First-principles data

HSE12s gives monoclinic AlBP₂ (space group Cm) a theoretical energy band gap of 1.25 eV.

DFT-HSE06 gives cubic MgTe (space group F4̄3m) an average volume per atom of 33.7 A^3/atom. Experiment gives MgTe (P63mc) a volume of 33.00 Å³/atom (diffraction).

DFT (LDA) gives monoclinic Sr₂MgTeO₆ (space group C2/m) an average volume per atom of 12.1 A^3/atom.

vdW-DF2 predicts that cubic Rb₃PSe₄ (space group I4̄3m) has a hole effective mass mh* harmonically averaged over directions of 1.524 m0.

DFT-r2SCAN predicts that triclinic Mg₄Cd₂Te₅Se (space group P1) has a mean interatomic distance between selenium and its 4 nearest neighbouring atoms of 2.648 Å.

DFT-r2SCAN predicts that rhombohedral NiB₄ (space group R3̄m) has an average volume per atom of 7.3 A^3/atom.

DFT-PBEsol gives tetragonal BSi₂Sb (space group I4̄2d) an electronic density of states near the Fermi level (within about 0.2 eV) of 0.091 states/eV per atom.

DFT-PBEsol gives rhombohedral HfNbBN (space group R3m) a C13 of 167.0 GPa, a C33 of 422.3 GPa, a C44 of 186.1 GPa, a direction-averaged Drude plasma frequency of 5.273 eV, an ab-plane unscreened plasma frequency of 5.210 eV and an intraband plasma frequency ωp (E ∥ c) of 5.396 eV.

rVV10 gives Sn2S3Se (space group Pm) a formation enthalpy of -0.44 eV atom⁻¹.

WC predicts that YSc2InN4 (space group Cmmm) (+1% biaxial strain in the (001) plane, other dimensions held) has a ΔE vs. the undeformed cell of 3.050 meV/atom and an average of the two in-plane principal stresses (tension taken as positive) of 4.410 GPa.

TASK gives monoclinic KC₂N₂Br (space group C2/m) (remark: doubtful) a hole effective mass mh* harmonically averaged over directions of 2.683 m0.

DFT-HSE06 predicts that orthorhombic WSiC₂ (space group Pmc2₁) has a theoretical energy band gap of 0.00 eV.